DFT results

HSE06+D3 run on Ruddlesden-Popper Ba3Zr2S7 (space group P42/mnm) finished: calculated smallest direct gap = 1.67 eV; vs experimental value: band gap 1.28 eV (single crystal, 295 K, photoluminescence peak)
r2SCAN0 run on triclinic KAg2SbS3 (space group P-1) finished: calculated smallest direct gap = 3.63 eV
vdW-DF2 run on alpha-Li2IrO3 finished: G_iso = 46.5 GPa, E_iso = 122 GPa, isotropic transverse contraction ratio = 0.311, elastic constant C11 = 202 GPa, elastic constant C12 = 78.0 GPa, elastic constant C13 = 66.3 GPa
MS2 run on tetragonal DyVO4 (dysprosium vanadium oxide) (space group I41/amd) finished: atomic volume = 13.2 Å^3/atom; vs experimental value: volume 13.34 Å³/atom (diffraction)
DD-RSH-CAM with spin-orbit coupling run on chalcopyrite LiInTe2 (space group I-42d), on the r2SCAN+rVV10 structure finished: calculated smallest direct gap = 2.48 eV; vs experimental value: band gap 1.46 eV (chalcopyrite)
SCAN run on tetragonal KO2 (space group I4/mmm) finished: ΔHf = -0.95 eV atom⁻¹; vs experimental value: formation enthalpy -284.9 kJ/mol (298.15 K)
BEEF-vdW run on bytízite (Cu3SbSe3) finished: ΔHf = -0.14 eV atom⁻¹; vs experimental value: formation enthalpy -164 kJ/mol (powder, 298 K, EMF)
LAK run on tetragonal BiOCl finished: ΔHf = -1.46 eV atom⁻¹; vs experimental value: formation enthalpy -366.9 kJ/mol (tetragonal, 298 K)
G0W0 from HSE06 run on SbSBr (space group Pnma), on the r2SCAN+rVV10 structure finished: calculated smallest direct gap = 2.99 eV; vs experimental value: band gap 2.22 eV
revPBE+D3 run on GdAs (space group Fm-3m) finished: atomic volume = 24.1 Å^3/atom; vs experimental value: volume 25.08 Å³/atom (diffraction)
DFT (PBE) run on hexagonal UB2 (uranium boride) (space group P6/mmm) finished: atomic volume = 11.0 Å^3/atom; vs experimental value: volume 11.28 Å³/atom (diffraction)
r2SCAN, Reuss's bound at 300 K run on Th3P4-type La3S4 finished: bulk modulus = 73 GPa; vs experimental value: bulk modulus 71.3 GPa (experimental value quoted in Table 1)